r²SCAN+rVV10 predicts that rhombohedral copper magnesium tin sulfide Cu2MgSn3S8 (R-3m) has a volume per atom of 20.1 Å³/atom.
LAK gives trigonal strontium zinc aluminum phosphide Sr18Zn34Al3P35 (P3m1) a volume per atom of 21.4 Å³/atom.
r2SCAN gives Ag3MgAlSiO6 (P-6c2) a volume per atom of 11.1 Å³/atom.
r2SCAN gives orthorhombic ScCoNi intermetallic (Imma) a volume per atom of 13.5 Å³/atom.
r2SCAN predicts that tetragonal cesium strontium niobium oxide CsSr3Nb4O13 (P4/mmm) has a volume per atom of 14.6 Å³/atom.
r2SCAN predicts that tetragonal TiVCoHg intermetallic (P4/nmm) has a volume per atom of 15.3 Å³/atom.
r²SCAN+rVV10 predicts that monoclinic magnesium boride MgB4 (C2/m) has a volume per atom of 8.9 Å³/atom. Experiment gives MgB4 (Pnma) a volume of 9.04 Å³/atom (diffraction).
r²SCAN+rVV10 gives Zr2SeS3 (Imm2) a volume per atom of 24.0 Å³/atom.
HSEsol predicts that tetragonal As7BiCu24S32 (P-42m) has a volume per atom of 18.0 Å³/atom.
r2SCAN gives Fe7Pd3 (P4/nmm) a volume per atom of 12.9 Å³/atom.
HSE06 gives trigonal TiPd2CuIn2 intermetallic (P-3m1) a volume per atom of 16.6 Å³/atom.
r²SCAN+rVV10 gives tetragonal barium thorium tin oxide BaThSnO (P4/nmm) a volume per atom of 28.5 Å³/atom.